Calculated properties

Q: What does Hartree-Fock give for KNbO3 in P4mm?
A: The theoretical widest gap near the Fermi level is 11.16 eV and the theoretical gap between filled and empty levels is 11.16 eV.

Task: estimate the HSE result for a neutral vacant S site (Va_{S}) in Cu₂InAlSSe₃ in P1, triclinic (40-atom supercell).
Answer: theoretical widest gap near the Fermi level 1.537 eV and theoretical gap between filled and empty levels 1.537 eV

Task: estimate the DD-r2SCANH result for Ba₂LuBiO₆ in Fm3̄m, cubic.
Answer: theoretical widest gap near the Fermi level 4.223 eV and theoretical gap between filled and empty levels 4.223 eV

Measurements on undoped BeTe (zinc blende, F-43m) find a band gap of 2.8 eV (300 K, indirect, optical reflection).
Task: estimate the PBEsol+U result for Pt substituting for Be in BeTe in F-43m (1 in 16) (remark: doubtful: the moment doesn't fit the electron count, so bands are partly filled on this k-mesh).
Answer: theoretical widest gap near the Fermi level 1.381 eV and theoretical gap between filled and empty levels 0.000 eV

Q: What does HSE give for Ag4In2B2PSe7 in P1 (far pair)?
A: The theoretical widest gap near the Fermi level is 1.144 eV and the theoretical gap between filled and empty levels is 0.201 eV.

Q: What does r2SCAN50 give for a neutral native Cd interstitial (Cdᵢ) in Cd₅HgS₄Te₂ in P1, triclinic (24-atom supercell)?
A: The theoretical widest gap near the Fermi level is 3.247 eV and the theoretical gap between filled and empty levels is 3.247 eV.

Q: What does HSE give for Si substituting for P (Si_{P}) (4-fold site) in RbKAuP in Amm2, orthorhombic (1 out of 8)?
A: The theoretical widest gap near the Fermi level is 0.720 eV, the theoretical gap between filled and empty levels is 0.720 eV, the net spin moment of the cell is 1 μB and the largest spin moment on one atom is 0.201 μB.

Q: What does HSE give for Cl substituting for F (Cl_{F}) (4-fold site) in NaF₃ in R3̄m, rhombohedral (1 out of 24)?
A: The theoretical widest gap near the Fermi level is 2.740 eV and the theoretical gap between filled and empty levels is 2.740 eV.

Q: What does GLLB-SC give for Ge substituting for C (Ge_{C}) (3-fold site) in CsC₂N₅ in C2/c, monoclinic (25% Ge doping)?
A: The theoretical widest gap near the Fermi level is 3.914 eV and the theoretical gap between filled and empty levels is 3.914 eV.

Task: estimate the HSE result for a neutral Al-on-Cd antisite in Cd4Al6O12S in I-43m (46-atom cell).
Answer: theoretical widest gap near the Fermi level 3.812 eV and theoretical gap between filled and empty levels 0.000 eV

Q: What does HSE give for a neutral Se-on-Zr antisite defect (Se_{Zr}) (next to 1 S, 4 Se and 1 Te) in a sheet of Zr₃S₂Se₃Te (27-atom supercell)?
A: The theoretical widest gap near the Fermi level is 0.898 eV and the theoretical gap between filled and empty levels is 0.898 eV.

Q: What does PBEsol+D3(BJ) give for InGa₃P₃As in Amm2, orthorhombic?
A: The theoretical widest gap near the Fermi level is 0.851 eV and the theoretical gap between filled and empty levels is 0.851 eV.

Q: What does GW (G0W0@r2SCAN) give for orthorhombic perovskite zinc metagermanate?
A: The theoretical widest gap near the Fermi level is 4.095 eV and the theoretical gap between filled and empty levels is 4.095 eV.

In experiments on In0.75Ga0.25P (P63mc), the band gap is 1.6 eV (nanostructure, 10 K, photoluminescence assigned to band-to-band emission).
Q: What does HSE give for Tl substituting for In (Tl_{In}) (site 2 of 6) in In₃GaP₄ in R3m, rhombohedral (1 out of 18)?
A: The theoretical widest gap near the Fermi level is 1.223 eV and the theoretical gap between filled and empty levels is 1.223 eV.

Q: What does HSE give for a neutral Mg interstitial in Fr2MgS2 in Ibam (30-atom cell)?
A: The theoretical widest gap near the Fermi level is 1.721 eV and the theoretical gap between filled and empty levels is 1.514 eV.

Q: What does HSE give for AgAlSiSe₄ in I4̄, tetragonal?
A: The theoretical widest gap near the Fermi level is 2.871 eV and the theoretical gap between filled and empty levels is 2.871 eV.

In experiments on MgGeN2 (Pna21), the band gap is 4.28 eV (film, optical transmittance).
Q: What does r2SCAN+rVV10 give for orthorhombic magnesium germanium nitride in Pna2₁, orthorhombic?
A: The theoretical widest gap near the Fermi level is 3.344 eV and the theoretical gap between filled and empty levels is 3.344 eV.

Task: estimate the HSE result for a neutral vacant Al site (Va_{Al}) in K₃AlO₃ in C2/m, monoclinic (28-atom supercell).
Answer: theoretical widest gap near the Fermi level 1.834 eV, theoretical gap between filled and empty levels 1.703 eV, net spin moment of the cell 3 μB and largest spin moment on one atom 0.923 μB

Q: What does HSE give for Ge substituting for In (site 2 of 2) in InAl2As3 in P1 (1 in 4)?
A: The theoretical widest gap near the Fermi level is 0.666 eV and the theoretical gap between filled and empty levels is 0.000 eV.

Q: What does N12 give for a neutral H interstitial defect (Hᵢ) in PbTi₂SnO₆ in Amm2, orthorhombic (30-atom supercell)?
A: The theoretical widest gap near the Fermi level is 1.391 eV and the theoretical gap between filled and empty levels is 0.000 eV.

Task: estimate the rev-vdW-DF2 result for YSc₃In₄N₈ in R3m, rhombohedral.
Answer: theoretical widest gap near the Fermi level 0.516 eV and theoretical gap between filled and empty levels 0.516 eV

Q: What does HSE give for Ge substituting for O (Ge_{O}) (4-fold site) in Ca₂Ga₂O₅ in Ima2, orthorhombic (1 out of 20)?
A: The theoretical widest gap near the Fermi level is 1.831 eV, the theoretical gap between filled and empty levels is 1.831 eV, the net spin moment of the cell is 2 μB and the largest spin moment on one atom is 0.608 μB.

Task: estimate the HSE result for a neutral vacant Te site (Va_{Te}) in CaTlTeI in R3m, rhombohedral (28-atom supercell).
Answer: theoretical widest gap near the Fermi level 1.437 eV and theoretical gap between filled and empty levels 1.251 eV

Q: What does optB86b-vdW give for Hg substituting for Sb (Hg_{Sb}) (site 3 of 4) in Ge₂Sb₄SeTe₇ in Pm, monoclinic (1 out of 8)?
A: The theoretical widest gap near the Fermi level is 0.221 eV and the theoretical gap between filled and empty levels is 0.000 eV.